DFT results

formula & symmetry & case & functional & remark & cell volume per atom [Å³ per atom] & expt. \\
\hline
chalcopyrite AgGaS2 & I-42d & - & PBE & - & 22.1 & volume 21.15 Å³/atom (diffraction) \\
Al$_3$GaS$_6$ & R3 & +2.25% uniaxial strain along [0001] & MACE-MPA-0 (machine-learned potential) & - & 18.1 & - \\
Hg4GaVO8 & F222 & - & PBE+D3(BJ) & - & 15.1 & - \\
EuTa$_2$Nb$_4$O$_{16}$ & Amm2 & - & PBE+U & - & 13.4 & - \\
Zr2Mo2C3Si & P63mc & -2% uniaxial strain along [0001] & PBEsol & - & 12.5 & - \\
W$_2$Mo$_5$N$_7$ & P$\bar{6}$m2 & +2% biaxial strain in the (0001) plane & r2SCAN & - & 10.5 & - \\
YLaSiGeO$_7$ & P1 & - & PBEsol & - & 14.1 & - \\
Co$_3$CuTe$_4$ & P2/m & - & MACE-MPA-0 (machine-learned potential) & - & 18.7 & - \\
TaSiC2 & P3m1 & - & PET-MAD-S 1.6 (machine-learned potential) & - & 12.2 & - \\
ZrPbSi$_2$O$_8$ & Pmmm & at 5 GPa & PBE & - & 10.8 & - \\
InSb & Pmmn & -2% uniaxial strain along [010] & PET-OMAD-S (machine-learned potential) & - & 26.3 & unstrained InSb (F-43m): volume 33.85 Å³/atom (diffraction) \\
Li$_3$Al$_2$ & R$\bar{3}$m & +3% biaxial strain in the (0001) plane & PBE & - & 17.2 & - \\
Cu3PS4 & P21 & - & r2SCAN & - & 17.8 & Cu3PS4 (Pmn21): volume 17.52 Å³/atom (diffraction) \\
AgMn$_4$O$_8$ & R$\bar{3}$m & - & PET-OMat-S (machine-learned potential) & - & 13.2 & - \\
Pb$_2$HgSn$_2$Te$_5$ & P4mm & - & PET-MAD-S 1.6 (machine-learned potential) & - & 32.2 & - \\
Ti2VC3 & Immm & -1% biaxial strain in the (100) plane & PBEsol & - & 9.3 & - \\
Cs3BrI2 & P4/mmm & +1.5% biaxial strain in the (001) plane & PBEsol & - & 44.3 & - \\
alpha-LiBO$_2$ & - & -1% biaxial strain in the (001) plane & PBEsol & - & 9.3 & unstrained LiBO2 (P21/c): volume 9.26 Å³/atom (diffraction) \\
HgMgSeTe & R3m & - & TPSS & - & 31.7 & - \\
SiGe & P6$_3$/mmc & - & GFN1-xTB (tight binding) & - & 18.6 & - \\
CuSn$_3$ & C2/m & at 4 GPa & PET-OMat-S (machine-learned potential) & doubtful: it relaxed to a cell whose proportions differ from the given one's by over 8% & 22.3 & - \\
Ti$_5$MoIr$_6$ & Pm & - & PBEsol & - & 14.7 & - \\
YNbCoZn & Amm2 & - & PBE & - & 18.2 & - \\
Ti$_4$CN$_3$ & C2/m & - & GFN1-xTB (tight binding) & - & 9.4 & - \\